When zinc(II) oxide (ZnO) (#136) is calculated with HSE06@PBE, the calculated smallest direct gap is 2.572 eV. Experiment gives ZnO (hexagonal, P63mc) a band gap of 3.3 eV. When the (11-20) surface of CsNbF6 (R-3) (8.0 Å film) is calculated with PBEsol, the calculated smallest direct gap is 5.646 eV. When Sc2In2AlN5 (#12) is calculated with r2SCAN, the calculated smallest direct gap is 2.045 eV. We ran LDA on a (100)-oriented surface of InB2P3 (#44) (3.4 Å thick layer) and found that its calculated smallest direct gap is 1.683 eV. We ran HSE06@PBE on a (110)-oriented surface of cubic barium yttrium tantalate (9.0 Å thick layer) and found that its calculated smallest direct gap is 3.743 eV. In experiments on bulk Ba2YTaO6 (Fm-3m), the band gap is 4.6 eV (powder, diffuse reflectance). We ran PBE on a (100)-oriented surface of magnesium metasilicate (MgSiO3) (#12) (18.8 Å thick layer) and found that its calculated smallest direct gap is 4.597 eV. As measured, bulk MgSiO3 (enstatite, Pbca) has a band gap of 8.8 eV (300 K, normal-incidence specular reflectance). When a (001)-oriented surface of keatite (silicon dioxide) (#96) (9.1 Å thick layer) is calculated with MS2, the calculated smallest direct gap is 3.578 eV. Experiment gives bulk SiO2 (P42/mnm) an optical gap of 8.75 eV (single crystal, 290 K, optical absorption threshold). When a (11-20)-oriented surface of Al2NP (#156) (10.5 Å thick layer) is calculated with HSE06, the calculated smallest direct gap is 1.821 eV. When the (001) surface of MgO (Fm-3m) (10.5 Å film) is calculated with PBEsol, the calculated smallest direct gap is 3.681 eV. When bulk MgO (Fm-3m) is measured, the band gap is 7.8 eV. We ran HSE06@PBE on the (010) surface of HfZrO4 (Cmmm) (13.8 Å film) and found that its calculated smallest direct gap is 5.535 eV. We ran HSE06 on a (001)-oriented surface of elemental silicon (Si) (#12) (17.4-Å-thick slab passivated with hydrogen) and found that its calculated smallest direct gap is 1.733 eV. In the lab, bulk Si (Fd-3m) shows a smallest direct gap of 3.29 eV (single crystal, 300 K, low-field Schottky-barrier electroreflectance). We ran HSE06@PBE on a two-dimensional crystal of 1T-tin(IV) selenide (#164) (2-layer) and found that its calculated smallest direct gap is 1.559 eV. In experiments on bulk SnSe2 (CdI2 type (C6), P-3m1), the smallest direct gap is 1.62 eV (direct transition, optical absorption). When a (11-20)-oriented surface of 2H-gallium(III) antimonide (6.5 Å thick layer) is calculated with PBEsol+D3, the calculated smallest direct gap is 0.947 eV. Experiment gives GaSb (P63mc) a band gap of 0.84 eV (nanostructure, monochromated valence EELS onset). When LiCuH2 (#122) is calculated with GLLB-SC, the calculated smallest direct gap is 4.320 eV. We ran HSE03 on the (11-20) surface of Al2PAs (R3m) (4.0 Å film) and found that its calculated smallest direct gap is 2.730 eV. When a (110)-oriented surface of cadmium(II) telluride (CdTe) (6.8 Å thick layer) is calculated with HSE06@PBE, the calculated smallest direct gap is 2.277 eV. Experiment gives bulk CdTe (F-43m) a band gap of 1.45 eV (298 K). When the (11-20) surface of Na6SbBi (P-6m2) (10.7 Å film) is calculated with LDA, the calculated smallest direct gap is 0.286 eV. When a (110)-oriented surface of zinc-blende SiGe (21.8-Å-thick slab passivated with hydrogen) is calculated with optB86b-vdW, the calculated smallest direct gap is 0.856 eV. When wurtzite zinc telluride (#186) is calculated with HSE06@PBE, the calculated smallest direct gap is 2.245 eV. Measurements on ZnTe (P63mc) find a band gap of 2.3 eV (nanostructure, micro-photoluminescence of single nanowires at room temperature). When hexagonal germanium oxide is calculated with HSE06@PBE, the calculated smallest direct gap is 5.104 eV. When it is measured, the band gap is 6.6 eV (hexagonal, quartz type). When InGaAlAs3 (#156) is calculated with HSE06, the calculated smallest direct gap is 0.742 eV. We ran PBE+D3(BJ) on a sheet of epsilon-InSe (P-6m2) (1 layer) and found that its calculated smallest direct gap is 1.700 eV. In experiments on InSe (P-6m2), the optical gap is 1.9 eV (film, 2 layers, 300 K, photoluminescence). When a (010)-oriented surface of Al3PAsSb (#8) (4.1 Å thick layer) is calculated with r2SCAN, the calculated smallest direct gap is 2.264 eV. We ran HSE06@PBE on a (110)-oriented surface of zircon-type ZrSiO4 (4.6 Å thick layer) and found that its calculated smallest direct gap is 6.018 eV. When a (11-20)-oriented surface of HfSiC2 (#160) (11.5 Å thick layer) is calculated with HSE06@PBE, the calculated smallest direct gap is 1.418 eV. We ran WC on a (010)-oriented surface of SnSi2 (#44) (18.6-Å-thick slab passivated with hydrogen) and found that its calculated smallest direct gap is 0.466 eV. We ran PBE on stannic oxide (SnO2) (#154) and found that its calculated smallest direct gap is 2.107 eV. When SnO2 (P42/mnm) is measured, the band gap is 3.5 eV (n-type electrode). When the (001) surface of anatase-type ZrO2 (I41/amd) (10.8 Å film) is calculated with PW91, the calculated smallest direct gap is 3.273 eV. In the lab, bulk ZrO2 (monoclinic, P21/c) shows a smallest direct gap of 5.3 eV (electron energy loss spectroscopy). We ran rev-vdW-DF2 on a two-dimensional crystal of Pt4SSe7 (#6) (1-layer slab) and found that its calculated smallest direct gap is 1.468 eV. We ran HSEsol on a sheet of InS (P-6m2) (1 layer) and found that its calculated smallest direct gap is 2.836 eV. Experiment gives bulk InS (orthorhombic, Pnnm) a smallest direct gap of 2.58 eV (single crystal, 10 K, optical absorption). We ran HSE06@PBE on CdZnS2 (#156) and found that its calculated smallest direct gap is 2.391 eV. When the (100) surface of Al4BSb5 (Imm2) (8.4 Å film) is calculated with PBEsol, the calculated smallest direct gap is 0.445 eV.